Simulation summary

PBE gives the Au-Cu-In-Sn compound Au2Cu2In3Sn (Pmm2, #25) (biaxially strained by +1% in the (001) plane) a unit cell dimension a of 3.754 Å, a b of 4.256 Å, a lattice constant c of 10.27 Å, a density of 9.961 g/cm3, an average nearest-neighbor distance of 2.738 Å and a shortest Cu–X distance (X in the first shell) of 2.577 Å.
PBEsol predicts that ZrTa6C7 (R-3m) (at 4 GPa) has a unit cell dimension a of 3.147 Å, a lattice constant c of 54.00 Å, a density of 13.56 g/cm3, an average nearest-neighbor distance of 2.218 Å, a shortest Ta–X distance (X in the first shell) of 2.205 Å and a longest center-to-vertex distance in the Ta coordination polyhedron of 2.220 Å.
PBE gives the hafnium titanium nitride Hf3Ti2N5 (Immm, #71) a unit cell dimension a of 3.144 Å, a b of 4.443 Å, a lattice constant c of 15.72 Å, a density of 10.61 g/cm3 and an average nearest-neighbor distance of 2.211 Å.
PBE+U gives HgV2P2O10 (Fdd2, #43) a unit cell dimension a of 11.62 Å, a b of 16.48 Å and a lattice constant c of 7.275 Å.
PBE gives Ca4CTeI2 (C2/m, #12) a unit cell dimension a of 15.15 Å, a b of 4.164 Å, a lattice constant c of 7.756 Å, a density of 3.821 g/cm3, an average nearest-neighbor distance of 2.798 Å and an interaxial angle β in the conventional cell of 100.3 °.
PBE gives the molybdenum niobium aluminum carbide Mo3Nb3Al2C4 (P-3m1, #164) (uniaxial strain ε = -0.5% along [11-20]) a unit cell dimension a of 3.080 Å, a lattice constant c of 18.94 Å, a density of 7.157 g/cm3, an average nearest-neighbor distance of 2.259 Å, a shortest Al–X distance (X in the first shell) of 2.801 Å and a longest center-to-vertex distance in the Al coordination polyhedron of 3.080 Å.
PBEsol predicts that Pb2SeTe (R-3m) has a unit cell dimension a of 4.430 Å, a lattice constant c of 21.69 Å, a density of 8.394 g/cm3, an average nearest-neighbor distance of 3.099 Å, a shortest Pb–X distance (X in the first shell) of 3.064 Å and a longest center-to-vertex distance in the Pb coordination polyhedron of 3.202 Å.
r2SCAN predicts that the Li-Mg-Au-Sn compound LiMgAuSn (F-43m, #216) has a unit cell dimension a of 6.626 Å, a density of 7.922 g/cm3 and an average nearest-neighbor distance of 2.869 Å. In the lab, it shows a = 6.465 Å (diffraction).
PBEsol gives ScInGa2O6 (R3) a unit cell dimension a of 5.221 Å, a lattice constant c of 13.79 Å, a density of 6.051 g/cm3 and an average nearest-neighbor distance of 1.970 Å.
PBE gives the lead silicide PbSi9 (R3m, #160) (under 2 GPa) a unit cell dimension a of 3.917 Å, a lattice constant c of 48.64 Å, a density of 3.546 g/cm3, an average nearest-neighbor distance of 2.373 Å, a shortest Si–X distance (X in the first shell) of 2.328 Å and a longest center-to-vertex distance in the Si coordination polyhedron of 2.658 Å.
PBE predicts that the lanthanum cadmium silicide La2CdSi (Amm2, #38) has a unit cell dimension a of 4.363 Å, a b of 4.521 Å, a lattice constant c of 11.68 Å, a density of 6.031 g/cm3 and an average nearest-neighbor distance of 2.988 Å.
PBE gives Ti3Mo3CN5 (P3m1) a unit cell dimension a of 2.990 Å, a lattice constant c of 15.41 Å, a density of 7.147 g/cm3 and an average nearest-neighbor distance of 2.127 Å.
PBEsol gives the lead tin telluride Pb3SnTe4 (Cmmm, #65) a unit cell dimension a of 9.064 Å, a b of 12.81 Å, a lattice constant c of 4.527 Å, a density of 7.900 g/cm3 and an average nearest-neighbor distance of 3.185 Å.
PBEsol predicts that the tungsten titanium vanadium oxide WTi2VO8 (C222, #21) (uniaxial strain ε = +3.6% along [010]) has a unit cell dimension a of 5.424 Å, a b of 9.451 Å, a lattice constant c of 5.424 Å, a density of 5.476 g/cm3, an average nearest-neighbor distance of 1.923 Å and a shortest V–X distance (X in the first shell) of 1.968 Å.
PBE predicts that Mg7Ni8Al3 (C2/m) has a unit cell dimension a of 8.647 Å, a b of 5.066 Å, a lattice constant c of 11.90 Å and an interaxial angle β in the conventional cell of 91.80 °.
PBEsol predicts that In2SbBi (P21/m) (+0.8% biaxial strain in the (001) plane) has a unit cell dimension a of 4.905 Å, a b of 4.870 Å, a lattice constant c of 9.602 Å, a density of 8.116 g/cm3, an average nearest-neighbor distance of 3.037 Å and a shortest Bi–X distance (X in the first shell) of 3.091 Å.
PBE predicts that SiC (P3m1, #156) has a unit cell dimension a of 3.094 Å, a lattice constant c of 12.66 Å, a density of 3.171 g/cm3 and an average nearest-neighbor distance of 1.895 Å. In experiments on SiC (phase not stated), the density is 3.21 g/cm³ (pore-free).
PBEsol gives the silver thallium iodide AgTlI2 (I4/mcm, #140) (biaxially strained by -0.5% in the (001) plane) a unit cell dimension a of 8.165 Å, a lattice constant c of 7.609 Å, a density of 7.412 g/cm3, an average nearest-neighbor distance of 3.007 Å, a shortest I–X distance (X in the first shell) of 2.826 Å and a longest center-to-vertex distance in the I coordination polyhedron of 2.826 Å. As measured, unstrained AgTlI2 (I4/mcm) has a = 8.35, c = 7.66 Å (300 K, X-ray diffraction).
PBEsol gives the Hf-Al compound HfAl (P-6m2, #187) (uniaxial strain ε = -1% along [1-100]) a unit cell dimension a of 3.007 Å, a lattice constant c of 4.828 Å, a density of 8.952 g/cm3, an average nearest-neighbor distance of 2.974 Å, a shortest Hf–X distance (X in the first shell) of 2.974 Å and a longest center-to-vertex distance in the Hf coordination polyhedron of 3.045 Å. In the lab, unstrained HfAl (amorphous) shows a density of 8.34 g/cm³ (mechanically alloyed powder, hot pressed to full density).
PBE+D3(BJ) predicts that AgO4I (I-42m, #121) (biaxially strained by -2% in the (001) plane) has a unit cell dimension a of 5.105 Å, a lattice constant c of 7.298 Å, a density of 5.216 g/cm3, an average nearest-neighbor distance of 1.902 Å, a shortest I–X distance (X in the first shell) of 1.807 Å and a longest center-to-vertex distance in the I coordination polyhedron of 1.807 Å. When unstrained AgO4I (I41/a) is measured, the density is 5.57 g/cm³.
PBE+D3(BJ) predicts that TaWSSe3 (P3m1, #156) (biaxially strained by +0.75% in the (0001) plane) has a unit cell dimension a of 3.342 Å, a lattice constant c of 12.51 Å, a density of 8.702 g/cm3, an average nearest-neighbor distance of 2.528 Å, a shortest W–X distance (X in the first shell) of 2.440 Å and a longest center-to-vertex distance in the W coordination polyhedron of 2.555 Å.
PBE+D3(BJ) gives 2H-WSe2 (P63/mmc) (-1% biaxial strain in the (0001) plane) a unit cell dimension a of 3.248 Å, a lattice constant c of 12.84 Å, a density of 9.676 g/cm3, an average nearest-neighbor distance of 2.530 Å, a shortest Se–X distance (X in the first shell) of 2.530 Å and a longest center-to-vertex distance in the Se coordination polyhedron of 2.530 Å. When unstrained WSe2 (2H hexagonal, P63/mmc) is measured, a = 3.287, c = 12.983 Å (powder, 300 K, synchrotron XRD). When unstrained WSe2 (hexagonal, P63/mmc) is measured, the density is 9 g/cm³.
LDA predicts that the Mo-Ni compound Mo2Ni (Fm-3m, #225) (under 3 GPa) has a unit cell dimension a of 5.626 Å, a density of 9.346 g/cm3, an average nearest-neighbor distance of 2.436 Å and an avg. NN distance at the Ni site (8 neighbors) of 2.436 Å.
PBE predicts that the titanium niobium nitride Ti6NbN7 (R-3m, #166) (uniaxial strain ε = -0.75% along [0001]) has a unit cell dimension a of 3.022 Å, a lattice constant c of 51.64 Å, a density of 5.833 g/cm3, an average nearest-neighbor distance of 2.126 Å, a shortest Ti–X distance (X in the first shell) of 2.110 Å and a longest center-to-vertex distance in the Ti coordination polyhedron of 2.128 Å.